Simulation summary

crystal  space group  system  lab value  method  remark  result
MgSc3Ru2  P4/mmm  -  -  PET-OMat-S (machine-learned potential)  -  atomic volume 19.2 A^3/atom
MAX-phase V₂GaC  -  uniaxial strain ∥ [112̄0]: +3.6%  -  r2SCAN+SOC  -  density of states N(E) averaged over approximately E_F ± 0.2 eV 0.579 states/eV per atom; strain energy E_s 13.23 meV per atom; tension-positive uniaxial stress 9.822 GPa
Cs4K2Rb2Se3S  Fmm2  -  -  AM05  doubtful: it includes the strain energy of another functional's geometry  mixing energy relative to Cs₂KRbS₂ and Cs₂KRbSe₂ in the P4̄m2 structure 1.568 meV per atom
monoclinic Bi₂OSe₂  C2/m  -  -  HSE06+D3(BJ)  -  CBM effective mass 0.18 m_e
Ba6InGaO10  I-42m  -1.5% biaxial strain in the (001) plane  -  DFT-PBEsol  -  wavenumber of the lowest-lying optical phonon at the Brillouin zone centre (negative if imaginary) -32.83 cm^-1
trigonal InAl₂N₃  P3m1  -  -  HISS  -  calculated E_g 2.87 eV
tetragonal Zr₄CN  I4̄m2  -  -  DFT-r2SCAN  -  (ρλ)_c 17.15 10⁻¹⁶ Ω m²
rhombohedral TeS₂  R3̄m  -1% isotropic strain within the (0001) plane  -  r2SCAN+D3(BJ)  -  calculated direct gap E_g,dir 0.669 eV
monoclinic InGa₃P₄  Pm  pressurized to 6 GPa  -  PBE0  -  calculated E_g 2.69 eV
Sn3SiGe4  Amm2  -  -  SCAN  -  atomic volume 26.9 A^3/atom
monoclinic Ba₃Sr₃Se₂Te₄  C2  -  -  DFT-r2SCAN  -  direction-averaged hole mass m_h (harmonic mean) 0.441 m_e; highest phonon frequency at q = 0 for the cell used in the calculation 141.2 cm^-1; mixing energy relative to Sr₃SeTe₂ and Ba₃SeTe₂ in the Immm structure 13.79 meV per atom
tetragonal GdIr₂Ga₂  I4/mmm  uniaxial strain ∥ [001]: -2%  -  PET-OMat-S (machine-learned potential)  -  atomic volume 18.2 A^3/atom
tetragonal LiO  P4₂/mnm  -  LiO (P63/mmc): volume = 8.47 Å³/atom (diffraction)  DFT-PBEsol  -  atomic volume 9.7 A^3/atom
tetragonal Co₂NiAl  P4/mmm  -  -  HSE03  -  wavenumber of the lowest-lying optical phonon at the Brillouin zone centre (negative if imaginary) 173.8 cm^-1
tetragonal CrMn₂Ni  P4/mmm  -  -  DFT-PBEsol  doubtful  ΔH_f 0.05 eV/atom
2H-WS2  P63/mmc  -2% biaxial strain in the (0001) plane  unstrained WS2 (P63/mmc): highest zone-centre phonon = 438.3 cm⁻¹ (powder, 300 K, infrared reflectance)  rev-vdW-DF2  without LO-TO splitting  highest-frequency Γ mode without LO–TO splitting 439 cm^-1
orthorhombic Ba₂Cd₃AuGe₄  C222  -  -  DFT-PBEsol  -  density of states N(E) averaged over approximately E_F ± 0.2 eV 0.206 states/eV per atom; G_VRH 30.71 GPa; Young's modulus (Voigt–Reuss–Hill average) 78.71 GPa; VRH Poisson's ratio 0.281; longitudinal sound velocity v_l (polycrystalline) 3.604 km s⁻¹; isotropic aggregate V_S 1.987 km s⁻¹
rhombohedral TaMo₆  R3̄m  +2% biaxial strain parallel to (0001), zero out-of-plane strain  -  MACE-MPA-0 (machine-learned potential)  without LO-TO splitting  highest-frequency Γ mode without LO–TO splitting 202 cm^-1
monoclinic WO3  P21/c  -  volume = 13.22 Å³/atom (diffraction)  DFT-r2SCAN  -  atomic volume 13.5 A^3/atom
orthorhombic Hf₃TaC₄  Cmmm  -  -  DFT-HSE06  -  density of states N(E) averaged over approximately E_F ± 0.2 eV 0.142 states/eV per atom; G_VRH 222.9 GPa; Young's modulus (Voigt–Reuss–Hill average) 526.3 GPa; VRH Poisson's ratio 0.180; longitudinal sound velocity v_l (polycrystalline) 6.590 km s⁻¹; isotropic aggregate V_S 4.115 km s⁻¹
Ba2HfOS3  Immm  -  -  DFT-PBEsol  without LO-TO splitting  highest-frequency Γ mode without LO–TO splitting 386 cm^-1
cubic V₃W₅  Im3̄m  -0.75% isotropic strain within the (110) plane  -  PET-OMat-S (machine-learned potential)  -  atomic volume 15.0 A^3/atom
trigonal La₃N₂S  P3̄m1  -  -  MACE-MPA-0 (machine-learned potential)  -  G_VRH 48.20 GPa; Young's modulus (Voigt–Reuss–Hill average) 124.0 GPa; elastic stiffness c11 152.0 GPa; elastic stiffness c12 68.20 GPa; elastic stiffness c13 65.77 GPa; elastic stiffness c33 167.8 GPa
Ti3Co  P63/mmc  -  -  DFT-r2SCAN  -  ρ 5.662 g/cm3; mean nearest-neighbour distance 2.641 Å; unit-cell parameter a 5.545 Å; unit-cell parameter c 4.461 Å; Co-site bond length averaged over the 12 nearest neighbours 2.735 Å
rhombohedral Be₃ZnS₂Se₂  R3m  -3% isotropic strain within the (0001) plane  -  DFT-r2SCAN  -  strain perpendicular to the (0001) plane 1.324 %
rhombohedral B₂AsP  R3m  (1,1) superlattice  -  DFT-HSE06  -  calculated E_g 1.76 eV
CoGa2  P4/mmm  -2% biaxial strain in the (110) plane  -  rMGGAC  -  density of states N(E) averaged over approximately E_F ± 0.2 eV 0.513 states/eV per atom; mean magnitude of the group velocity on the Fermi surface 5.498 10⁵ m/s
hexagonal KAlO₂  P6₃/mmc  -  KAlO2 (cubic, Fd-3m): refractive index = 1.603 (single crystal, at 589 nm)  HSE06+BSE  -  n at 589 nm including e–h interaction 1.825
cubic La₄Se₃S  Pm3̄m  keeping the Y₄Se₃S lattice  -  PBEsol+SOC  doubtful: the k-mesh, or the interpolation on it, may be too coarse  density of states N(E) averaged over approximately E_F ± 0.2 eV 0.438 states/eV per atom
tetragonal Ag₂CuZn  P4mm  -  -  DFT-HSE06  -  ΔH_f -0.02 eV/atom
tetragonal Y₄NiCu₃  P4/mmm  -  -  DFT-PBEsol  -  wavenumber of the lowest-lying optical phonon at the Brillouin zone centre (negative if imaginary) 52.06 cm^-1; basal-plane resistivity due to electron-phonon scattering at 300 K 20.99 μΩ·cm; phonon-induced electrical resistivity in the c direction at 300 K 23.27 μΩ·cm; electron-phonon mass enhancement parameter λ 0.430; electron mean free path λ (300 K) 5.212 nm
trigonal MgLaPd₂Ge₂  P3̄m1  -  -  DFT-r2SCAN  -  calculated E_g 0.00 eV